With GGA-PBEsol, we obtain for tetragonal LaTiAu2Ga (space group I-4m2) a formation energy from the elements of -0.58 eV/atom.
Calculations on cubic Zr3GeO8 (space group P-43m) with MACE-MPA-0 (machine-learned potential) yield a formation energy from the elements of -3.11 eV/atom.
With HSE, we obtain for tetragonal Mg3RhAg2 (space group P4/mmm) (remark: doubtful: it includes the strain energy of another functional's geometry) a formation energy from the elements of -0.39 eV/atom.
With r²SCAN+D3(BJ), we obtain for HfSe2IBr (space group C2) a formation energy from the elements of -1.23 eV/atom.
Calculations on hexagonal Ta4VN5 (space group P-6m2) with SevenNet-l3i5 (machine-learned potential) yield a formation energy from the elements of -1.08 eV/atom.
With rVV10, we obtain for BiSb3P4Se4 (space group P1) a formation energy from the elements of 0.01 eV/atom.
With rVV10, we obtain for monoclinic AlInSi2S6 (space group Cm) a formation energy from the elements of -0.73 eV/atom.
Calculations on Al6P5As (space group P3m1) with BEEF-vdW yield a formation energy from the elements of -0.62 eV/atom.
With WC, we obtain for trigonal RbAu3Te2 (space group P-3m1) (remark: doubtful: it relaxed to a cell whose proportions differ from the given one's by over 8%) a formation energy from the elements of -0.19 eV/atom.
With rVV10, we obtain for YBi3Se4F4 (space group P3m1) a formation energy from the elements of -1.73 eV/atom.
Calculations on RbScTe2 (space group P63/mmc) with r²SCAN yield a formation energy from the elements of -1.48 eV/atom.
Calculations on trigonal BGaAlP3 (space group P3m1) with MACE-MPA-0 (machine-learned potential) yield a formation energy from the elements of -0.21 eV/atom.
Experiment gives KPO3 (monoclinic, P21/c) a formation enthalpy of -1246 kJ/mol, or -2.583 eV/atom. With r²SCAN, we obtain for KPO3 (space group R3m) a formation energy from the elements of -2.22 eV/atom.
Calculations on cubic Hf2RuRh (space group Fm-3m) with HSE (remark: doubtful: it includes the strain energy of another functional's geometry) yield a formation energy from the elements of -0.96 eV/atom.
Calculations on monoclinic HfZrS3Te (space group Cm) with r²SCAN+D3(BJ) yield a formation energy from the elements of -1.65 eV/atom.
With GGA-PBEsol, we obtain for hexagonal Ti2AuC (space group P6_3/mmc) a formation energy from the elements of -0.72 eV/atom.
Calculations on orthorhombic TaRuPtCu (space group Pmmm) with r²SCAN+rVV10 yield a formation energy from the elements of -0.42 eV/atom.
With DFT-LDA, we obtain for tetragonal CuAgZnSiS4 (space group I-4) (remark: doubtful: it includes the strain energy of another functional's geometry) a formation energy from the elements of -0.59 eV/atom.
With MACE-MPA-0 (machine-learned potential), we obtain for monoclinic CaMg3Se4 (space group Cm) a formation energy from the elements of -1.38 eV/atom.
With WC, we obtain for Ruddlesden–Popper NaLaTiO4 (remark: doubtful: it includes the strain energy of another functional's geometry) a formation energy from the elements of -3.03 eV/atom.
With GGA-PBEsol, we obtain for hexagonal VIrPd (space group P6_3/mmc) a formation energy from the elements of -0.20 eV/atom.
Measurements on TiAl (P4/mmm) find a formation enthalpy of -72.81 kJ/mol. Calculations on orthorhombic TiAl (space group Pmma) with r²SCAN yield a formation energy from the elements of -0.41 eV/atom.
Calculations on Ca2Sn3Al (space group Cm) with MACE-MPA-0 (machine-learned potential) yield a formation energy from the elements of -0.40 eV/atom.
With SOGGA11, we obtain for RuPd5GeSi2 (space group Amm2) a formation energy from the elements of -0.52 eV/atom.